ordered Mg₀.₅Cd₀.₅PbO₂ (I4mm) (biaxial ε∥ = -0.8%, (001) plane) was studied in rVV10, where its calculated Eg (direct) equals 0.237 eV.
WMo3S8 (Imm2) (+1.5% uniaxial strain along [100]) was studied in GFN1-xTB (tight binding), where its calculated Eg (direct) equals 1.429 eV.
Within LDA, MoTi₃NbN₅ (I4mm) (using the HfTi₃NbN₅ cell parameters) is found to have a density of states within about 0.2 eV of the Fermi energy of 0.513 states/eV per atom.
Within r²SCAN+rVV10, Nb₃Ti₂Si₃ (P6₃/mcm) (using the Zr₃Ti₂Si₃ cell parameters) is found to have a density of states within about 0.4 eV of the Fermi energy of 0.900 states/eV per atom.
Mn₄AuZn₃ (P4/mmm) (ε_[100] = -0.5%, uniaxial) was studied in LDA (VWN), where its density of states within about 0.2 eV of the Fermi energy equals 0.731 states/eV per atom, its spin polarization near EF equals -33.90 % and its largest local spin magnetic moment μ_spin equals 3.490 μ_B.
In the lab, NbN (P-6m2) shows a = 2.94, c = 2.79 Å (diffraction). In the lab, NbN (phase not stated) shows a density of 8.41 g/cm³ (X-ray). WC-type NbN (P6̄m2) was studied in PBE, where its unit-cell edge length a equals 2.960 angstrom, its c equals 2.881 angstrom, its density equals 8.123 g/cm³, its average nearest-neighbor distance equals 2.235 angstrom and its d_min(Nb–any atom) equals 2.235 angstrom.
Within AM05, B20 CoSi is found to have an atomic volume of 10.5 Å³/atom.
ordered GeS₀.₂₅Se₀.₇₅ (Pm) (biaxial ε∥ = -3%, (001) plane) was studied in rev-vdW-DF2, where its unit-cell edge length a equals 4.242 angstrom, its b-axis lattice constant equals 3.726 angstrom, its c equals 11.03 angstrom, its density equals 5.328 g/cm³, its average nearest-neighbor distance equals 2.526 angstrom and its shortest Ge nearest-neighbour distance equals 2.444 angstrom.
Within PBE, PtNiCu₂ (C2/m) (external pressure of 4.5 GPa) is found to have an atomic volume of 12.4 Å³/atom.
ordered W₀.₆Mo₀.₄C (Cm) was studied in SevenNet-0 (machine-learned potential), where its lowest zone-center optical phonon frequency (negative if imaginary) equals 84.94 cm⁻¹.
ordered Nb₀.₅Ta₀.₅C (P4/mmm) was studied in PET-OMAD-S (machine-learned potential), where its Voigt–Reuss–Hill shear modulus equals 142.4 GPa, its isotropic Young's modulus in the Voigt–Reuss–Hill (VRH) scheme equals 367.1 GPa, its C11 equals 471.3 GPa, its C12 equals 264.6 GPa, its C13 equals 132.9 GPa and its C33 equals 602.9 GPa.
NiAs-type CrSb (external pressure of 5 GPa) was studied in MACE-MPA-0 (machine-learned potential), where its lowest zone-center optical phonon frequency (negative if imaginary) equals 133.8 cm⁻¹.